In experiments on unstrained RuAl (Pm-3m), the band gap is 0 eV (metallic, no gap).
Task: estimate the GGA-PBE result for CsCl-type ruthenium aluminide (-1% biaxial strain parallel to (001)).
Answer: calculated electronic band gap 0.00 eV

Experiment gives Ca2N (R-3m) a volume of 24.02 Å³/atom (298 K, diffraction).
Q: What does MACE-MPA-0 (machine-learned potential) give for dicalcium nitride (No. 166)?
A: The volume is 23.5 Å3/atom.